Calculated properties

rock-salt ZrC (Fm-3m) was studied in revPBE, where its density of states at the Fermi energy equals 0.148 states/eV per atom.

monoclinic In₃GaTe₂Se₂ (C2, no. 5) (-2.4% uniaxial strain along [001]) was studied in PBEsol, where its theoretical smallest direct gap equals 0.306 eV.

tetragonal Sr₂ZrTiO₆ (I4/m, no. 87) was studied in MACE-MPA-0 (machine-learned potential), where its V/N equals 13.3 Å^3/atom.

Within HSE06, ScAlO3 (R3m) is found to have a theoretical energy band gap of 4.32 eV.

Within PBEsol, rhombohedral Cd₂PCl (R3m, no. 160) (+1.6% biaxial strain in the (0001) plane) is found to have a V/N of 27.8 Å^3/atom.

trigonal Pb₂SbBr (P3m1, no. 156) was studied in PBE, where its lowest zone-center optical phonon frequency (negative if imaginary) equals 40.34 1/cm.

TaCo7 (P4/mmm) (on the lattice of MnCo7) was studied in PBEsol (remark: doubtful), where its N(E) within ~0.2 eV of EF equals 1.124 states/eV per atom and its spin polarization around the Fermi energy equals -32.09 %.

Within PBE, orthorhombic HfNb₂TaSi₄ (Pmm2, no. 25) is found to have a density of 8.322 g/cm3, an avg. NN distance rNN of 2.631 Å, a lattice parameter along the a axis of 3.569 Å, a lattice parameter b of 7.685 Å, a lattice parameter c of 4.784 Å and a mean Hf-site bond distance (CN = 10) of 2.835 Å.

Within optB88-vdW, trigonal Ti₂S₃Se (P3m1, no. 156) is found to have a N(E) within ~0.2 eV of EF of 0.195 states/eV per atom.

tetragonal MnCoPd₃Cu₃ (P4̄m2, no. 115) was studied in PBEsol, where its density equals 10.02 g/cm3, its avg. NN distance rNN equals 2.580 Å, its lattice parameter along the a axis equals 3.731 Å, its lattice parameter c equals 7.426 Å and its mean Cu-site bond distance (CN = 12) equals 2.619 Å.

LaPdFeGe2 (F222) (-2.4% biaxial strain in the (001) plane, other dimensions held) was studied in PET-OMat-S (machine-learned potential), where its ΔE vs. the undeformed cell equals 11.16 meV/atom and its mean biaxial stress (tension positive) equals -3.983 GPa.

Ti4IrAg3 (P4/mmm) (on the lattice of Ti4IrCu3) was studied in PBE, where its N(E) within ~0.2 eV of EF equals 1.138 states/eV per atom.

tetragonal Th₂GaH₄ (I4/mcm, no. 140) was studied in MACE-MPA-0 (machine-learned potential), where its lowest zone-center optical phonon frequency (negative if imaginary) equals -40.31 1/cm.

Within PET-OMAD-S (machine-learned potential), Sc6InAlN8 (P-42m) is found to have a bulk modulus B0 of 146 GPa.

Measurements on unstrained CuO (C2/c) find a volume of 9.85 Å³/atom (diffraction). tetragonal cupric oxide (P4₂/mmc, no. 131) (+0.8% biaxial strain in the (001) plane) was studied in r2SCAN, where its V/N equals 10.9 Å^3/atom.

orthorhombic Sn₂SiGeO₈ (Immm, no. 71) was studied in PBE, where its isotropic aggregate VS equals 4.230 km/s and its Debye temperature ΘD from the average sound velocity equals 636.7 K.